Computed values

Experimentally, Ba3Ta2Se9 (P21/c) has a band gap of 1.6 eV (monoclinic Ba3TM2Se9 type, powder, 298 K, UV-vis diffuse reflectance).
Q: What does TASK give for Ba3Ta2Se9 (P21/c) (geometry optimized at the r²SCAN+rVV10 level)?
A: The theoretical band-gap energy is 1.95 eV.

Q: What does SCAN give for barium zinc fluoride (Cmc21)?
A: The theoretical band-gap energy is 5.35 eV.

Task: estimate the HSEsol result for BaMn2P2 (I4/mmm).
Answer: theoretical band-gap energy 0.95 eV

Experimentally, SrAl2O4 (P21) has an optical gap of 6.5 eV (onset of fundamental absorption in VUV spectra).
Q: What does DD-r2SCANH with spin-orbit coupling give for SrAl2O4 (P21) (on the r2SCAN structure)?
A: The theoretical band-gap energy is 8.01 eV.